Calculated properties

rutile zinc fluoride was studied in DFT (PBEsol), where its atomic volume equals 12 Å3/atom. Experimentally, it has a volume of 11.56 Å³/atom (diffraction).
Within DFT (PBEsol), AlB2-type yttrium diboride (under uniaxial strain of -1.5% in the [1-100] direction) is found to have an atomic volume of 12 Å3/atom. When unstrained YB2 (P6/mmm) is measured, the volume is 11.98 Å³/atom (diffraction).
Within r2SCAN meta-GGA, ordered Na₀.₈Li₀.₂Br (No. 139) (under uniaxial strain of +0.5% in the [001] direction) is found to have an atomic volume of 25 Å3/atom.
ordered Mg₀.₂₅Zn₀.₇₅Te (No. 38) (ε_biax = -0.75% in the (001) plane) was studied in PET-OMat-S (machine-learned potential), where its atomic volume equals 31 Å3/atom.
Within PBE+U, AgFeInF₆ (No. 150) is found to have an atomic volume of 15 Å3/atom.
Fe₃Ni₂ (No. 12) (under uniaxial strain of -1.5% in the [001] direction) was studied in SevenNet-0 (machine-learned potential), where its atomic volume equals 11 Å3/atom.
Within DFT (PBEsol), AuInS2 (P3m1) is found to have an atomic volume of 24 Å3/atom.
Within DFT (PBEsol), BAlSb₂ (No. 115) is found to have an atomic volume of 23 Å3/atom.
B₄N₃P (No. 187) was studied in PBE+D3(BJ), where its atomic volume equals 11 Å3/atom.
wurtzite zinc telluride was studied in PET-OMAD-S (machine-learned potential), where its atomic volume equals 28 Å3/atom. In the lab, it shows a volume of 27.59 Å³/atom (diffraction).
Pb₂Ti₂P₃F₃ (No. 47) (ε_biax = -1.5% in the (001) plane) was studied in SevenNet-0 (machine-learned potential), where its atomic volume equals 17 Å3/atom.
Within SevenNet-l3i5 (machine-learned potential), SrFeCO₂ (No. 123) (ε_biax = -2.4% in the (100) plane) is found to have an atomic volume of 12 Å3/atom.
Ba2TiTaO6 (P4/mmm) (-1% biaxial strain in the (110) plane) was studied in DFT (PBE), where its atomic volume equals 13 Å3/atom.
Within EAM (force field), ordered W₀.₅Mo₀.₅Co₃ (No. 187) (under uniaxial strain of +1% in the [11-20] direction) is found to have an atomic volume of 12 Å3/atom.
Within r²SCAN+rVV10, InGa₃Se₃S (No. 156) (under uniaxial strain of +4.5% in the [1-100] direction) is found to have an atomic volume of 25 Å3/atom.
Within DFT (PBEsol), ordered Mg₀.₂₅Hg₀.₇₅S (No. 6) is found to have an atomic volume of 25 Å3/atom.
Within SevenNet-l3i5 (machine-learned potential), Zn₃Bi₂ (No. 224) is found to have an atomic volume of 29 Å3/atom.
Within DFT (PBE), Pt₃Ni₃GeSi₂ (No. 174) is found to have an atomic volume of 13 Å3/atom.
RuCoIr₂Si₈ (No. 10) was studied in LAK, where its atomic volume equals 15 Å3/atom.
Ba₃TaRu₂O₉ (No. 123) was studied in SevenNet-l3i5 (machine-learned potential) (remark: not the ground state), where its atomic volume equals 14 Å3/atom.
Cr2S3 (R-3) was studied in DFT-LDA, where its atomic volume equals 15 Å3/atom.
Within DFT (PBEsol), KF (potassium fluoride) (No. 225) (pressure: 10 GPa) is found to have an atomic volume of 15 Å3/atom. Measurements on KF (Fm-3m) at ambient pressure find a volume of 19.11 Å³/atom (diffraction).
Mn₄CrB₃O₁₀ (No. 8) was studied in PBE+U, where its atomic volume equals 11 Å3/atom.
Within MACE-MPA-0 (machine-learned potential), perovskite-type GdRh₃B is found to have an atomic volume of 15 Å3/atom. As measured, GdRh3B (Pm-3m) has a volume of 14.64 Å³/atom (diffraction).